[r²SCAN] Cu2ZnSnS4 (space group P-42m), -1.2% biaxial strain in the (001) plane: unit-cell edge length a = 5.341 Å, length of lattice vector c = 5.504 Å, density ρ = 4.648 g/cm^3, nearest-neighbor distance averaged over all atoms = 2.314 Å, shortest Sn–X distance (X in the first shell) = 2.435 Å, longest Sn bond length in the first coordination shell = 2.435 Å; vs expt.: unstrained Cu2ZnSnS4 (tetragonal, I-4): density 4.6 g/cm³
[r²SCAN] orthorhombic MgZn3Se3Te (space group Amm2), +1.5% biaxial strain parallel to (001): unit-cell edge length a = 4.199 Å, b-axis lattice constant = 8.408 Å, length of lattice vector c = 11.49 Å, density ρ = 4.788 g/cm^3, nearest-neighbor distance averaged over all atoms = 2.496 Å, shortest Mg–X distance (X in the first shell) = 2.577 Å
[r²SCAN] tetragonal TiW (space group P4/nmm): unit-cell edge length a = 3.166 Å, length of lattice vector c = 6.514 Å, density ρ = 11.79 g/cm^3, nearest-neighbor distance averaged over all atoms = 2.725 Å
[HSE06] orthorhombic HgZn2TeSe2 (space group Imm2): unit-cell edge length a = 4.249 Å, b-axis lattice constant = 4.223 Å, length of lattice vector c = 18.04 Å, density ρ = 6.328 g/cm^3, nearest-neighbor distance averaged over all atoms = 2.552 Å, mean separation ⟨d⟩ between tellurium and its 4 closest neighbors = 2.711 Å
[r²SCAN] tetragonal Ba2ZrTaO6 (space group P4/mmm): unit-cell edge length a = 5.869 Å, length of lattice vector c = 4.147 Å, density ρ = 7.472 g/cm^3, nearest-neighbor distance averaged over all atoms = 2.218 Å
[r²SCAN] orthorhombic HgCd3O4 (space group Pmmm): unit-cell edge length a = 3.361 Å, b-axis lattice constant = 4.723 Å, length of lattice vector c = 6.739 Å, density ρ = 9.344 g/cm^3, nearest-neighbor distance averaged over all atoms = 2.348 Å, shortest Hg–X distance (X in the first shell) = 2.361 Å
[PBEsol] orthorhombic Hg3S2Se (space group Cmc2_1): unit-cell edge length a = 12.65 Å, b-axis lattice constant = 7.300 Å, length of lattice vector c = 6.881 Å, density ρ = 7.787 g/cm^3, nearest-neighbor distance averaged over all atoms = 2.561 Å
[r²SCAN] tetragonal TaMoVCrC2 (space group P4mm), ε_[110] = +1%, uniaxial: unit-cell edge length a = 3.115 Å, length of lattice vector c = 7.119 Å, density ρ = 9.706 g/cm^3, nearest-neighbor distance averaged over all atoms = 2.019 Å, shortest Ta–X distance (X in the first shell) = 2.147 Å, longest Ta bond length in the first coordination shell = 2.215 Å
[r²SCAN] cubic CrRh3 (space group Pm-3m): unit-cell edge length a = 3.785 Å, density ρ = 11.04 g/cm^3, nearest-neighbor distance averaged over all atoms = 2.676 Å
[r²SCAN] orthorhombic Pd9AlIn2 (space group Immm), +0.8% biaxial strain parallel to (001): unit-cell edge length a = 4.164 Å, b-axis lattice constant = 7.356 Å, length of lattice vector c = 12.22 Å, density ρ = 10.77 g/cm^3, nearest-neighbor distance averaged over all atoms = 2.691 Å, shortest In–X distance (X in the first shell) = 2.787 Å
[r²SCAN] YRuZn2 (space group I4/mmm): unit-cell edge length a = 4.042 Å, length of lattice vector c = 8.192 Å, density ρ = 7.957 g/cm^3, nearest-neighbor distance averaged over all atoms = 2.858 Å
[HSE06+D3] rhombohedral H3SBr (space group R3m), ε_[1-100] = -1.5%, uniaxial: unit-cell edge length a = 5.430 Å, length of lattice vector c = 9.229 Å, density ρ = 2.411 g/cm^3, nearest-neighbor distance averaged over all atoms = 1.552 Å, shortest H–X distance (X in the first shell) = 1.382 Å, longest H bond length in the first coordination shell = 1.385 Å
[r²SCAN+D3(BJ)] β-V2O5 (space group P21/m), +1.2% uniaxial strain along [100]: unit-cell edge length a = 6.343 Å, b-axis lattice constant = 3.526 Å, length of lattice vector c = 7.074 Å, density ρ = 3.819 g/cm^3, nearest-neighbor distance averaged over all atoms = 1.688 Å, shortest O–X distance (X in the first shell) = 1.560 Å; vs expt.: V2O5 (P21/m): a = 7.102, b = 3.567, c = 6.274 Å (powder X-ray diffraction, on the paper's own axes); unstrained V2O5 (shcherbinaite, Pmmn): density 3.36 g/cm³ (synthetic)
[r²SCAN] tetragonal TaNbCo2Si2 (space group P-4m2): unit-cell edge length a = 3.956 Å, length of lattice vector c = 5.596 Å, density ρ = 8.490 g/cm^3, nearest-neighbor distance averaged over all atoms = 2.423 Å, shortest Ta–X distance (X in the first shell) = 2.424 Å, longest Ta bond length in the first coordination shell = 2.424 Å
[r²SCAN] rhombohedral CsCu2BiCl6 (space group R-3), external pressure of 1 GPa: unit-cell edge length a = 6.796 Å, length of lattice vector c = 23.67 Å, density ρ = 3.587 g/cm^3, nearest-neighbor distance averaged over all atoms = 2.376 Å, shortest Cu–X distance (X in the first shell) = 2.209 Å, longest Cu bond length in the first coordination shell = 2.209 Å
[r²SCAN] cubic MgRuIrSn (space group F-43m): unit-cell edge length a = 6.288 Å, density ρ = 11.66 g/cm^3, nearest-neighbor distance averaged over all atoms = 2.723 Å